DFT results

Crystal	Space group	Case	Functional	Remark	Result	measured
rock salt barium sulfide	Fm-3m	-	LDA	-	birefringence (extraordinary less ordinary index) 0.000	-
L10 CuAu	P4/mmm	-	PET-OMAD-S (machine-learned potential)	-	volume 14 Å³ per atom	volume = 14.39 Å³/atom (diffraction)
Nowotny–Juza MgLiAs	-	-	HSE03	-	calculated band gap 1.8 eV	-
purple plague (AuAl2)	Fm-3m	at 7.5 GPa	r2SCAN	-	volume 17 Å³ per atom	AuAl2 (Fm-3m) at ambient pressure: volume = 18.00 Å³/atom (diffraction)
AgLi₂Ge	F-43m	-	PBEsol	-	density 5.467 g/cm³; mean distance to the nearest neighbour 2.677 Å; lattice constant a 6.181 Å; mean distance from the Ag site to its 8 nearest neighbours 2.677 Å	-
full-Heusler Pd₂LiGe	-	-	LDA	-	volume 13 Å³ per atom	-
fcc iridium	Fm-3m	-	GFN1-xTB (tight binding)	-	volume 15 Å³ per atom	volume = 14.15 Å³/atom (diffraction)
TaZrGe₂	R-3m	-	PBE	-	density of states within about 0.2 eV of the Fermi level 0.557 states/eV per atom; mean Fermi velocity 4.396 10⁵ m/s; shear modulus (Hill average) 58.52 GPa; Young's modulus (Hill average) 152.6 GPa; elastic constant C11 207.8 GPa; elastic constant C12 71.81 GPa	-
zinc blende beryllium selenide	-	-	PBEsol	-	shear modulus (Hill average) 54.17 GPa; Young's modulus (Hill average) 132.8 GPa; elastic constant C11 132.5 GPa; elastic constant C12 54.80 GPa; elastic constant C44 67.70 GPa	-
L12 CuPt₃	-	-	r2SCAN	-	volume 14 Å³ per atom	-
δ-tungsten carbide	-	+1% biaxial strain in the (0001) plane	PBEsol	without LO-TO splitting	highest zone-center phonon frequency 610 cm⁻¹	-
HfNb₂CN₂	I4/mmm	-	r2SCAN	-	volume 11 Å³ per atom	-
antifluorite lithium oxide	-	-3% biaxial strain in the (001) plane	GLLB-SC	-	calculated smallest direct gap 9.609 eV	-
AlCuPt	P3m1	-	AM05	-	calculated band gap 0.0 eV	-
bcc niobium	-	-	revPBE	-	calculated band gap 0.0 eV	band gap = 0 eV (a metal, no gap)
rock salt cesium iodide	-	-	PBEsol	-	bulk modulus 10 GPa	CsI (B2 (CsCl-type), Pm-3m): bulk modulus = 11.9 GPa